Calculated properties

Cd3Mg3S2Te4 in Pm was studied in r2SCAN, where its computed minimum vertical band gap equals 1.281 eV.

AlGa2NAs2 in P3m1 was studied in SevenNet-0 (machine-learned potential) (remark: without LO-TO splitting), where its ω_max(Γ) equals 632 cm^-1.

Within PBEsol, In8As7Sb in P-4m2 (+1.2% biaxial strain in the (001) plane) is found to have a strain energy Es of 1.505 meV/atom and a mean in-plane normal stress in the tension-positive convention of 0.739 GPa.

Cd6S2SeTe3 in P3m1 (+1% uniaxial strain along [0001]) was studied in HSE06, where its computed energy gap equals 0.9 eV.

Within PBEsol, silver antimony selenide in R-3m is found to have a C33 of 80.36 GPa, a C44 of 25.43 GPa, a VRH Poisson's ratio of 0.358, a longitudinal wave velocity of the polycrystalline aggregate of 3.782 km s⁻¹, a vt (polycrystal) of 1.779 km s⁻¹ and an elastic-constant Debye temperature TD of 210.3 K. Experiment gives AgSbSe2 (Fm-3m) a Debye temperature of 175 K.

Within PBEsol, AgK2AsSeS3 in Cm is found to have an atomic volume of 26 Å³ per atom.

Within PBEsol, In3S4 in Cmmm is found to have an atomic volume of 22 Å³ per atom. Experimentally, In3S4 (Fd-3m) has a volume of 22.02 Å³/atom (diffraction).

NbZrHf2S8 in P3m1 (-1.6% uniaxial strain parallel to [1-100]) was studied in r2SCAN+D3(BJ), where its average lateral strain equals 0.301 %.

C6H4ClNO in P21 (at 1.5 GPa) was studied in mTASK (remark: doubtful), where its harmonic average of the effective mass of holes over crystal directions equals 5.975 m0.

CO2 in R-3c (at 4 GPa) was studied in DSH, where its computed minimum vertical band gap equals 12.03 eV.

Within PBEsol, CuFeSb2O6 in R3 is found to have a net magnetization of 0.5 Bohr magnetons per atom.

Within PBEsol, IrSc2Mg in P4/mmm (+1% biaxial strain parallel to (110)) is found to have a computed energy gap of 0.0 eV.

SnInCu2Ni2 in P-6m2 was studied in HSE06, where its formation enthalpy equals -0.1 eV/atom.

Within PBEsol, Pd4Ge in P4/nbm (on the lattice of Au4Ge) is found to have an optical reflectivity at a wavelength of 589 nm of 57.21 %, a refractive index n (λ = 589 nm) of 2.503, an imaginary part of the refractive index at 589 nm of 3.336, a refractive index n (λ = 193 nm) of 1.051 and an imaginary part of the refractive index at 193 nm of 1.561.

CoTa in P4/mmm was studied in PBEsol (remark: not the ground state), where its mean density of states in a window of roughly ±0.2 eV centred on EF equals 1.092 states/eV per atom, its average Fermi velocity equals 2.512 10⁵ m/s, its spin polarization around the Fermi energy equals -1.86 % and its maximum site-projected spin moment equals 1.329 μ_B.

Within HSE06, P13C2 in R-3m is found to have an atomic volume of 17 Å³ per atom.

Within HSE06, B2 RuTi is found to have a mean density of states in a window of roughly ±0.2 eV centred on EF of 0.156 states/eV per atom and an average Fermi velocity of 8.871 10⁵ m/s.

Ta5NbS8 in Pm was studied in mBEEF, where its computed energy gap equals 0.0 eV.

Within HSE06, NiCa4O6 in R-3c is found to have a computed minimum vertical band gap of 2.913 eV.

Within PET-OMat-S (machine-learned potential), vanadium aluminum carbide in R-3m is found to have a wavenumber of the lowest-lying optical phonon at the Brillouin zone centre (negative if imaginary) of 172.1 cm^-1.

Within HSE06+D3, CH4N2Se in P-421m (+1% biaxial strain in the (001) plane) is found to have a conduction-band effective mass of 1.87 m0.

C11H12FIN4O3 in P1 (at 1 GPa) was studied in r2SCAN+D3(BJ), where its lattice parameter along the a axis equals 5.349 angstrom, its cell parameter along the c axis equals 8.944 angstrom, its crystallographic density Dx equals 2.208 g/cm3, its average nearest-neighbor distance ⟨dNN⟩ equals 1.177 angstrom, its shortest bond length from C to its first coordination sphere equals 1.074 angstrom and its distance from carbon to the furthest atom in its first coordination sphere equals 1.430 angstrom. As measured, C11H12FIN4O3 (P1) has a = 5.26, b = 7.157, c = 9.013 Å (single crystal, 293 K, single-crystal X-ray diffraction, on the paper's own axes).

carbonyl sulfide in R3m (at 3 GPa) was studied in rev-vdW-DF2, where its computed energy gap equals 4.1 eV.

Within PBEsol, Mn2Sb3 in R-3c is found to have a wavenumber of the lowest-lying optical phonon at the Brillouin zone centre (negative if imaginary) of 71.61 cm^-1.

Within PBEsol, ordered W0.75Mo0.25Ge0.5Si1.5 in Pm (+2% uniaxial strain parallel to [010]) is found to have a mean density of states in a window of roughly ±0.4 eV centred on EF of 0.160 states/eV per atom, a strain energy Es of 7.119 meV/atom and an axial stress under uniaxial loading (tensile positive) of 8.305 GPa.

Within PET-OMAD-S (machine-learned potential), SrNiCl6 in R-3 is found to have an atomic volume of 23 Å³ per atom.

Ge2BiSbTe6 in Cm was studied in PET-MAD-S 1.6 (machine-learned potential), where its atomic volume equals 31 Å³ per atom.

Cu2Au2O3 in I41/amd (in the unit cell of Ag2Cu2O3) was studied in PBEsol (remark: doubtful), where its mean density of states in a window of roughly ±0.4 eV centred on EF equals 0.477 states/eV per atom and its maximum site-projected spin moment equals 0.181 μ_B.

ordered Mg0.25Hg0.75S in R3m was studied in M06-SX, where its computed energy gap equals 1.1 eV.

Within r2SCAN, HgMnTe2 in R-3m (parallel spins) is found to have a net magnetization of 0.9 Bohr magnetons per atom.

Sn3Ag2Ba in P6/mmm was studied in PBEsol, where its C33 equals 112.1 GPa, its C44 equals 12.31 GPa, its VRH Poisson's ratio equals 0.374, its longitudinal wave velocity of the polycrystalline aggregate equals 3.169 km s⁻¹, its vt (polycrystal) equals 1.422 km s⁻¹ and its elastic-constant Debye temperature TD equals 160.9 K.

Within PBEsol, SrGeH6 in Fm-3m is found to have an atomic volume of 16 Å³ per atom.